DFT results

Fe2Co9Cu (No. 123) | DFT (PBEsol) | spin polarisation in the vicinity of the Fermi level: -61.89 % | largest on-site spin moment: 2.519 μ_B
OsCl4 (Cmmm) | hybrid DFT (HSE06) | calculated band-gap energy: 2.0 eV
Mn3Fe2IrSi6 (No. 12) | DFT (r2SCAN) | DOS within ~0.4 eV of EF: 0.582 states/eV per atom | Voigt–Reuss–Hill shear modulus: 110.9 GPa | modulus of elasticity (Hill average): 292.4 GPa | aggregate shear-wave velocity VS: 3.692 km s⁻¹ | Debye temperature (elastic): 556.1 K
PtBi2 (No. 12) | DFT (PBEsol) | average volume per atom: 25 Å^3/atom; vs experiment: PtBi2 (Pa-3): volume = 25.08 Å³/atom (diffraction)
tetragonal W5Si3, at p = 12 GPa | DFT (PBEsol) | DOS within ~0.4 eV of EF: 0.533 states/eV per atom
RhRu6Pt (No. 187) | DFT (PBEsol) | DOS within ~0.2 eV of EF: 0.975 states/eV per atom | Voigt–Reuss–Hill shear modulus: 174.2 GPa | modulus of elasticity (Hill average): 445.6 GPa | C11: 590.6 GPa | C12: 204.3 GPa | C13: 194.4 GPa
PdAgSn4 (No. 123) | DFT (r2SCAN) | DOS within ~0.2 eV of EF: 0.362 states/eV per atom | Voigt–Reuss–Hill shear modulus: 12.68 GPa | modulus of elasticity (Hill average): 36.00 GPa | C11: 97.93 GPa | C12: 64.48 GPa | C13: 63.52 GPa
Mg2Cd2S3Se (No. 35) | GAM | harmonic average of the effective mass of holes over crystal directions: 0.539 m_0 | Voigt–Reuss–Hill shear modulus: 19.22 GPa | modulus of elasticity (Hill average): 50.88 GPa | Hill-averaged Poisson ratio: 0.324 | longitudinal acoustic velocity (polycrystalline average): 4.529 km s⁻¹
CdZn5Se4Te2 (P31m), -0.8% biaxial strain in the (0001) plane | DFT (PBEsol) | electron effective mass: 0.09 m_0
Cd2Pb3Sn3S8 (No. 25), uniaxial strain ε = +1% along [100] | r2SCAN0 | calculated band-gap energy: 0.9 eV
PbZn5Te6 (No. 156) | r2SCAN+D3(BJ) | harmonic average of the effective mass of holes over crystal directions: 0.351 m_0
Bi2O2Se (I4/mmm), +0.75% shear strain between [001] and [100] | PET-OMAD-S+D3(BJ) (machine-learned potential) | strain-induced change in total energy: 0.072 meV per atom | shear stress: 0.183 GPa